First-principles data

Within PET-OMAD-S (machine-learned potential), Hg3ZnSeTe3 (Pmm2) (remark: without LO-TO splitting) is found to have a highest phonon wavenumber at q = 0 (without LO–TO splitting) of 180 cm-1. Within SevenNet-0 (machine-learned potential), rhombohedral scandium gold oxide ScAuO2 (R-3m, no. 166) (remark: without LO-TO splitting) is found to have a highest phonon wavenumber at q = 0 (without LO–TO splitting) of 641 cm-1. orthorhombic Zn2CdSTe2 (C222, no. 21) was studied in GGA-PBEsol (remark: without LO-TO splitting), where its highest phonon wavenumber at q = 0 (without LO–TO splitting) equals 247 cm-1. Co2Ge2STe3 (R3m) (on the lattice of Sn2Ge2STe3) was studied in r²SCAN, where its electronic DOS in a window of about ±0.2 eV centered on the Fermi energy equals 0.405 states/eV per atom, its DOS spin polarization near E_F equals -48.73 % and its maximum local spin moment equals 1.622 μB. rhombohedral RbCO3 (R-3c, no. 167) (under biaxial strain of -3.6% in the (11-20) plane) was studied in GGA-PBEsol (remark: doubtful: the result may have an error that comes from the set-up or the analysis; without LO-TO splitting), where its highest phonon wavenumber at q = 0 (without LO–TO splitting) equals 1440 cm-1. Within GGA-PBEsol, LaS2 (C2/m) (on the lattice of LaSe2) (remark: without LO-TO splitting) is found to have a highest phonon wavenumber at q = 0 (without LO–TO splitting) of 399 cm-1. Within GGA-PBEsol, cubic CoSn2 intermetallic (Fm-3m, no. 225) (under biaxial strain of +0.5% in the (001) plane) is found to have an average volume per atom of 19.2 Å³/atom. When unstrained CoSn2 (I4/mcm) is measured, the volume is 18.42 Å³/atom (diffraction). monoclinic molybdenum selenide MoSe3 (P21/c, no. 14) was studied in HISS, where its calculated electronic band gap equals 0.00 eV. Within MACE-MPA-0 (machine-learned potential), monoclinic Ga2BNP2 (Cm, no. 8) is found to have a lowest ω_opt(Γ) (< 0 if imaginary) of 102.0 cm-1. TaWS3Te (P3m1) was studied in rVV10, where its electronic DOS in a window of about ±0.2 eV centered on the Fermi energy equals 0.476 states/eV per atom, its shear modulus (VRH average) equals 30.04 GPa, its isotropic Young's modulus in the Voigt–Reuss–Hill (VRH) scheme equals 76.17 GPa, its elastic stiffness c11 equals 178.9 GPa, its elastic stiffness c12 equals 46.50 GPa and its elastic stiffness c13 equals 13.06 GPa. tetragonal lanthanum palladium silicide LaPdSi (I41md, no. 109) (uniaxial strain ε = +0.75% along [110]) was studied in r²SCAN, where its mean strain normal to the load axis equals -0.247 %. Within SCAN+rVV10, orthorhombic Ta3Ru intermetallic (Immm, no. 71) is found to have an average volume per atom of 16.4 Å³/atom.